Calculated properties

At the r2SCAN+rVV10 level, CdAg₂VS₄ (space group I4̄) shows an electronic DOS in a window of about ±0.2 eV centered on the Fermi energy of 0.301 states/eV per atom, a spin polarisation near the Fermi level of 100 % and a largest local magnetic moment (spin contribution) of 1.080 μ_B. At the GAM level, cristobalite-type AlPO4 (space group I-4) (+1.5% uniaxial strain along [100]) shows an E(ε) − E(0) of 0.095 meV per atom and a stress along the uniaxial loading direction (positive for tension) of 0.806 GPa. At the HSE06+D3 level, FeO₄ (space group I4̄2m) (at p = 6 GPa) shows a cell volume per atom of 11.5 Å³ per atom. According to PET-OMAD-S (machine-learned potential), KCaSb (space group P6₃/mmc) (remark: without LO-TO splitting) has a highest-frequency Γ mode without LO–TO splitting of 173 cm^-1. At the PBEsol level, AuGeAs₂ (space group C2/m) shows a calculated E_g of 0.00 eV. According to HSE06, Sc2InAlN4 (space group P3m1) has a calculated E_g of 2.77 eV. According to HSE06, RbICl2 (space group P63/mmc) has an E_form of -1.20 eV/atom. As measured, RbICl2 (Pnma) has a formation enthalpy of -491.3 kJ/mol (powder, reaction calorimetry with aqueous silver nitrate). According to optB88-vdW, ScAuO₂ (space group P6₃/mmc) (-0.5% equibiaxial strain in (0001)) has a calculated E_g of 1.84 eV. At the HISS level, Ti₃C₂N (space group I4/mmm) shows a calculated E_g of 0.00 eV. At the PBEsol level, RbCdSbBr3Cl3 (space group P1) (-1.6% uniaxial strain along [100]) (remark: without LO-TO splitting) shows a highest-frequency Γ mode without LO–TO splitting of 228 cm^-1. According to HSE06, Pb2Mg2S3Se (space group R-3m) has a cell volume per atom of 22.6 Å³ per atom. According to DD-r2SCANH, Ge6SiO8 (space group F-43m) has a strong-absorption edge at α = 10 × 10⁴ cm⁻¹ of 5.058 eV, a reflectance at 589 nm of 11.23 %, a refractive index at 589 nm of 2.008, an optical constant k at λ = 589 nm of 0.000, a refractive index at 193 nm of 2.579 and an optical constant k at λ = 193 nm of 0.878. At the PBEsol level, Mg₄Au₄Al₃Ga (space group P4̄3m) shows an electronic DOS in a window of about ±0.4 eV centered on the Fermi energy of 0.382 states/eV per atom. According to SCAN+rVV10, MnCr2Se4 (space group P-1) (-3% biaxial strain in the (001) plane) has a net magnetic moment μ of 0.00 μB per atom. At the rev-vdW-DF2 level, Zr₂VCr (space group R3̄m) (lattice parameters set to Zr₂VMo values) shows a calculated E_g of 0.00 eV. At the PBEsol level, ZnCrF₆ (space group R3̄) ([0001] axis strained uniaxially by -1.2%) shows a largest local magnetic moment (spin contribution) of 1.711 μ_B, an E(ε) − E(0) of 0.357 meV per atom and a stress along the uniaxial loading direction (positive for tension) of -0.767 GPa. At the HSE06 level, LiC₂O₂ (space group C2/m) shows a calculated E_g of 3.73 eV. At the PET-MAD-S 1.6 (machine-learned potential) level, HfTaCu (space group I4mm) shows a cell volume per atom of 17.3 Å³ per atom. At the PET-OMAD-S (machine-learned potential) level, BaSrCu₄O₄ (space group I4̄m2) shows a transverse acoustic velocity v_T in polycrystalline form of 2.032 km/s and a θ_D^el of 274.3 K. According to DD-RSH-CAM, KNaO (space group P4/nmm) has a calculated direct band gap of 5.472 eV. At the r2SCAN level, TiPtPd2 (space group P4/mmm) shows an E_form of -0.77 eV/atom. At the PBEsol level, Hf4Nb4InGa (space group Cmmm) shows a lowest zone-centre optic mode frequency (negative when imaginary) of 67.46 cm^-1. At the HISS+SOC level, Be₂CdZnTe₄ (space group P3m1) shows a calculated direct band gap of 2.335 eV, a hole eff. mass (directional harmonic avg.) of 0.314 m_0, a VRH shear modulus G of 27.44 GPa, an isotropic Young's modulus in the Voigt–Reuss–Hill (VRH) scheme of 70.06 GPa, a single-crystal elastic constant C11 of 86.67 GPa and a single-crystal elastic constant C12 of 32.96 GPa. According to r2SCAN, CuSbTe (space group C2/c) (remark: doubtful: two programs disagree under PBEsol) has a cell volume per atom of 25.6 Å³ per atom. At the HSEsol level, TiVPd₈ (space group P4/m) shows a net magnetic moment μ of 0.30 μB per atom. According to rVV10, FeC2N2S2 (space group C2/m) (-0.75% uniaxial strain along [100]) (remark: not the ground state) has a cell volume per atom of 16.5 Å³ per atom. In experiments on unstrained FeC2N2S2 (C2/m), the volume is 16.92 Å³/atom (10 K, diffraction). According to r2SCAN, Ga₂AlNP₂ (space group I4̄m2) (-3.6% (001) biaxial strain, out-of-plane dimension fixed) has an E(ε) − E(0) of 37.64 meV per atom and an average in-plane normal stress (+ tensile, − compressive) of -10.52 GPa. According to HSE06, Mg₂AuAg (space group Fm3̄m) (initialized in the I4/mmm phase) (remark: doubtful: it includes the strain energy of another functional's geometry) has an E_form of -0.43 eV/atom. At the HSE06 level, NbZrCN (space group R3m) shows a lowest zone-centre optic mode frequency (negative when imaginary) of 156.1 cm^-1. At the MS2 level, SrRhZn (space group P-6m2) shows an electronic DOS in a window of about ±0.2 eV centered on the Fermi energy of 0.352 states/eV per atom and a Fermi velocity averaged over the Fermi surface of 6.893 10⁵ m/s. At the r2SCAN level, CrTe2 (space group Pa-3) shows a density of 6.721 g/cm3, a mean distance to the closest neighbouring atom of 2.776 angstrom, a unit-cell edge length a of 6.721 angstrom and an avg. distance from Te to its 4 NNs of 2.841 angstrom. According to r2SCAN, GaIn3P3Sb (space group Cm) has a lowest zone-centre optic mode frequency (negative when imaginary) of 34.33 cm^-1.